1. Ni2Pd3PtSi3 [Amm2, orthorhombic]: DFT-r2SCAN (remark: doubtful: it includes the strain energy of another functional's geometry) ΔE_f -0.63 eV/atom
2. TiNbO4 [I-4m2]: DFT-PBE (remark: doubtful: it includes the strain energy of another functional's geometry) ΔE_f -2.77 eV/atom
3. Cs2PtCl3F3 [Fmm2]: DFT-r2SCAN ΔE_f -1.93 eV/atom
4. D1a Ni4W: DFT-PBE (remark: doubtful: it includes the strain energy of another functional's geometry) ΔE_f -0.10 eV/atom
5. C49 Si2Ti: revPBE (remark: doubtful: it includes the strain energy of another functional's geometry) ΔE_f -0.51 eV/atom; vs experiment: Si2Ti (Fddd): formation enthalpy = -171 kJ/mol (solute-solvent drop calorimetry)
6. ordered Sr0.25Ca0.75Mg2 [P3m1, trigonal]: PET-MAD-S 1.6 (machine-learned potential) ΔE_f -0.14 eV/atom
7. ZrSnS4 [P2/m]: DFT (LDA) (remark: doubtful: it includes the strain energy of another functional's geometry) ΔE_f -1.02 eV/atom
8. Al8Cu2IrPt [P422, tetragonal]: DFT-PBE ΔE_f -0.44 eV/atom
9. GeSc2Te4 [I-4m2, tetragonal]: DFT (LDA) ΔE_f -0.83 eV/atom
10. GeMg2O6Ti [R3, rhombohedral]: DFT-r2SCAN ΔE_f -2.77 eV/atom
11. Ag2GaInSe4 [I-4, tetragonal]: SevenNet-0 (machine-learned potential) ΔE_f -0.45 eV/atom
12. L12 CdPt3: PET-OMat-S (machine-learned potential) ΔE_f -0.18 eV/atom
13. B2NbO8Ta [I-4m2, tetragonal]: DFT-PBEsol ΔE_f -2.74 eV/atom
14. Cd4Hg4SSe4Te3 [Imm2, orthorhombic]: MACE-MPA-0+D3(BJ) (machine-learned potential) ΔE_f -0.31 eV/atom
15. Al4Ni3 [C2/m, monoclinic]: DFT-PBE (remark: doubtful: it includes the strain energy of another functional's geometry) ΔE_f -0.40 eV/atom
16. HfN3Zr2 [I4/mmm, tetragonal]: PET-OMAD-S (machine-learned potential) ΔE_f -1.97 eV/atom
17. HfSSe [Cm, monoclinic]: rev-vdW-DF2 ΔE_f -1.54 eV/atom
18. B20 CoSi [P213]: MACE-MPA-0 (machine-learned potential) ΔE_f -0.61 eV/atom; vs experiment: formation enthalpy = -24 kcal/mol (FeSi type)
19. Li3TlSe3 [Pm-3m]: DFT-PBEsol ΔE_f -0.70 eV/atom
20. β-N4Si3: PBE+D3(BJ) ΔE_f -1.20 eV/atom; vs experiment: formation enthalpy = -828 kJ/mol (powder, 298.15 K, fluorine combustion calorimetry)
21. C54 Ge2Ti: DFT-PBE (remark: doubtful: it includes the strain energy of another functional's geometry) ΔE_f -0.41 eV/atom
22. 3R-MoS2 [R3m]: DFT-PBE (remark: doubtful: it includes the strain energy of another functional's geometry) ΔE_f -0.88 eV/atom; vs experiment: MoS2 (P63/mmc): formation enthalpy = -275.31 kJ/mol (298 K)
23. AlSc3 [P6_3/mmc, hexagonal]: DFT (LDA) (remark: doubtful: it includes the strain energy of another functional's geometry) ΔE_f -0.27 eV/atom
24. PtCu2 [P21/m]: MACE-MPA-0 (machine-learned potential) ΔE_f -0.12 eV/atom